Crystal & Symmetry & Case & Theory & Remark & Result & measured \\
\hline
Eu6Sn2CF & Fm-3m & - & DFT (r2SCAN) & - & mean atomic volume 26.7 A^3/atom & - \\
CaGdCoO$_{4}$ & #107 & - & DFT (r2SCAN) & - & volumetric mass density 6.65 g/cm^3; E$_{coh}$ per atom 5.88 eV per atom & - \\
Mg$_{2}$Al & #189 & - & DFT (r2SCAN) & - & volumetric mass density 2.06 g/cm^3; energy above the convex hull of competing phases 27 meV atom⁻¹; E$_{coh}$ per atom 2.33 eV per atom; DOS at the Fermi level 0.37 per eV per atom & - \\
MnH2 & I4/mmm & transition: Curie & PBE force theorem, mean field & - & mean-field Curie temperature from the magnetic force theorem 1340 K & - \\
AuThN & #141 & - & DFT (r2SCAN) & - & magnetization M 0.00 Bohr magnetons per atom & - \\
Cs$_{2}$NaCrCl$_{6}$ & #225 & - & r2SCAN+U & - & ΔE$_{f}$ -1.96 eV per atom & - \\
TiAl2Si & I4/mmm & - & the RPA on formation and cohesion (on PBEsol's orbitals) & from hcp Ti & compound formation energy from RPA total energies -0.37 eV per atom & - \\
Sr3CuO2F4 & P4/mmm & - & DFT (r2SCAN) & - & magnetization M 0.00 Bohr magnetons per atom & - \\
Mn2ThO6 & P-31m & - & r2SCAN+U & - & max. atomic moment 2.58 μ_B; spontaneous magnetization 0.00 T; energy of the lowest non-ferromagnetic order relative to the ferromagnetic state -7 meV per magnetic atom & - \\
VI3 & Cmcm & - & r2SCAN+rVV10 & - & magnetization M 0.00 Bohr magnetons per atom & VI3 (R-3): saturation moment per atom 0.3 μB (magnetization) \\
chromium(III) arsenate & #109 & - & hybrid DFT (HSE06) & - & magnetization M 0.00 Bohr magnetons per atom & - \\
Rb2AgTaS4 & Fddd & - & r2SCANh & - & calculated E$_{gap}$ 3.50 eV & - \\
Mg5Ga2 & Ibam & - & DFT-PBE & - & ΔE$_{f}$ -0.13 eV per atom & formation enthalpy -76.3 kJ/mol (referred to solid Mg and solid Ga) \\
rhombohedral LaEuHf₂N₄ & R3̄m & - & DFT (r2SCAN) & - & max. atomic moment 6.51 μ_B; spontaneous magnetization 0.00 T; magnitude of the spin polarization at the Fermi level 0.0 %; energy of the lowest non-ferromagnetic order relative to the ferromagnetic state -6 meV per magnetic atom & - \\
lanthanum dialuminide & #141 & - & DFT (r2SCAN) & - & magnetization M 0.00 Bohr magnetons per atom & - \\
Y$_{2}$MgNi$_{2}$ & #127 & - & DFT (r2SCAN) & - & mean atomic volume 20.2 A^3/atom & - \\
K$_{2}$MnV$_{2}$O$_{7}$ & #113 & - & r2SCAN+U & - & volumetric mass density 2.82 g/cm^3; energy above the convex hull of competing phases -25 meV atom⁻¹ & - \\
vanadium(II) bromide & #58 & - & r2SCAN+U & - & max. atomic moment 2.61 μ_B; spontaneous magnetization 0.46 T; energy of the lowest non-ferromagnetic order relative to the ferromagnetic state 4.3 meV per magnetic atom & - \\
vanadium(III) oxide chloride & #59 & - & DFT-PBE & - & volumetric mass density 3.02 g/cm^3; energy above the convex hull of competing phases 29 meV atom⁻¹; E$_{coh}$ per atom 5.12 eV per atom & density 3.44 g/cm³ (FeOCl type, 298 K, pycnometer) \\
Cu2CdHfTe4 & Pma2 & - & HSEsol & - & calculated min. direct gap 2.29 eV; volumetric mass density 6.59 g/cm^3 & - \\
BiB$_{2}$O$_{3}$F$_{3}$ & #1 & - & DFT (r2SCAN) & - & ΔE$_{f}$ -2.55 eV per atom & - \\
KBiF6 & P42/mcm & - & DFT (r2SCAN) & - & magnetization M 0.00 Bohr magnetons per atom & - \\
lithium tetrachlorocuprate & #12 & - & r2SCAN+rVV10 & - & ΔE$_{f}$ -1.55 eV per atom & - \\
KNi$_{4}$Al$_{2}$As$_{2}$ & #123 & - & DFT (r2SCAN) & - & volumetric mass density 5.41 g/cm^3; energy above the convex hull of competing phases 46 meV atom⁻¹; E$_{coh}$ per atom 4.11 eV per atom; DOS at the Fermi level 0.55 per eV per atom & - \\
LiMgIn$_{2}$P$_{3}$ & #119 & - & hybrid DFT (HSE06) & - & calculated E$_{gap}$ 1.68 eV & - \\
Nb$_{2}$C$_{2}$H & #194 & - & DFT (r2SCAN) & - & volumetric mass density 7.41 g/cm^3; energy above the convex hull of competing phases 298 meV atom⁻¹; E$_{coh}$ per atom 6.36 eV per atom; DOS at the Fermi level 0.38 per eV per atom & - \\
Li$_{2}$Pt$_{2}$S$_{5}$ & #12 & - & r2SCAN+rVV10 & - & mean atomic volume 17.7 A^3/atom & - \\
GdPdSb & #186 & - & DFT (r2SCAN) & - & ΔE$_{f}$ -1.16 eV per atom & - \\
WNBr$_{3}$ & #113 & - & r2SCAN+rVV10 & - & volumetric mass density 5.70 g/cm^3; energy above the convex hull of competing phases 94 meV atom⁻¹; E$_{coh}$ per atom 4.00 eV per atom & - \\
V$_{2}$O$_{3}$(OH)$_{2}$ & #12 & - & r2SCAN+rVV10 & - & mean atomic volume 9.4 A^3/atom & - \\
Li$_{2}$Ba$_{3}$O$_{4}$ & #15 & - & DFT (r2SCAN) & - & calculated E$_{gap}$ 3.53 eV & - \\
beta-gold monoselenide & #12 & - & r2SCAN+rVV10 & - & first-step O$_{2}$ uptake by mass 11.6 % & - \\